DFT results

Ag3PS4 (Pmn21) was studied in HSE06, where its calculated largest spacing between adjacent energy levels near the Fermi level equals 2.250 eV and its calculated highest occupied to lowest unoccupied eigenvalue gap equals 2.250 eV. As measured, it has a band gap of 2.43 eV (powder, diffuse reflectance).
Within MGGAC, the (110) surface of ScAgCuIn (F-43m) (13.8 Å film) is found to have a WF of 4.22 eV.
Within r2SCAN, a neutral Ni-on-Pt antisite in AlLaNiPt (R3m, #160) (32-atom cell) is found to have an electronic density of states near the Fermi level (within about 0.4 eV) of 0.573 states/eV per atom.
Zr on the Ti site in Hf2O6Ti (P42/mnm, #136) (1 in 4) was studied in PET-MAD-S 1.6 (machine-learned potential), where its substitution energy E_sub equals -1.04 eV.
an AuGaZr(11-20) slab (P63mc, #186) (8.7 Å film) was studied in r2SCAN+SOC, where its WF equals 4.56 eV.
a Br6CrCs2Li(10-10) slab (P-3m1, #164) (6.4 Å film) was studied in HSE06, where its calculated bandgap energy equals 2.94 eV.
I substituting for S (site 2 of 3) in Pb6S5Se (P-3m1) (1 in 15) was studied in r2SCAN, where its substitution energy E_sub equals 0.86 eV.
Within v2-sregTM, Te substituting for Br in Cs2PtCl2Br2 (Pmm2) (1 in 8) is found to have a net spin magnetic moment per cell of 1.023 μ_B and a largest atomic spin magnetic moment of 0.347 μ_B.